Calculated properties

Within r²SCAN, Al2MoO6 (space group P42/mnm) is found to have an incompressibility of 234 GPa.
Within r²SCAN, InKO2 (space group P63/mmc) is found to have a density of 5.34 g/cm3, a ΔE vs. competing phases of -116 meV/atom and an atomisation energy per atom of 4.05 eV atom⁻¹.
AsLuO4 (space group I41/amd) was studied in r²SCAN, where its total magnetic moment per atom equals 0.00 μ_B/atom.
Within r²SCAN, sodalite-type Al6O12Sr4Te is found to have an incompressibility of 87 GPa.
Within r²SCAN+rVV10, Y3Si4 (space group Cmcm) is found to have a density of 4.41 g/cm3, a ΔE vs. competing phases of 42 meV/atom, an atomisation energy per atom of 5.40 eV atom⁻¹ and a D(E_F) of 0.30 per eV per atom.
Within r²SCAN+D4, Bi2SSe2 (space group Pnma) is found to have a density of 7.25 g/cm3 and a ΔE vs. competing phases of 13 meV/atom.
Ba6O18Ta5 (space group R-3m) was studied in r²SCAN, where its shear modulus equals 70 GPa and its elastic modulus (E) equals 179 GPa.
Within derived from HSE06, and from the study of a defect (r²SCAN, against HSE06's band edges, with one trapped carrier's self-interaction removed), and from the study of a defect (r²SCAN, against HSE06's band edges), a H(i) center in LN-type O3TiZn is found to have a H⁺ formation energy at the hydrogen donor level of 2.00 eV.
As4Ge2Hf3 (120) (space group Pnma) was studied in r²SCAN+rVV10, where its surface formation energy equals 1.51 J/m².
siliceous ferrierite (O2Si) (space group Immm) was studied in r²SCAN+rVV10, where its mean atomic volume equals 18.7 A^3/atom. Experimentally, O2Si (P3221) has a volume of 12.57 Å³/atom (diffraction).
Y(NH2)3 (space group R-3) was studied in HSE06, where its calculated bandgap energy equals 4.49 eV.
Within r²SCANh, Be13Ca2N10 (space group C2) is found to have a total magnetic moment per atom of 0.00 μ_B/atom.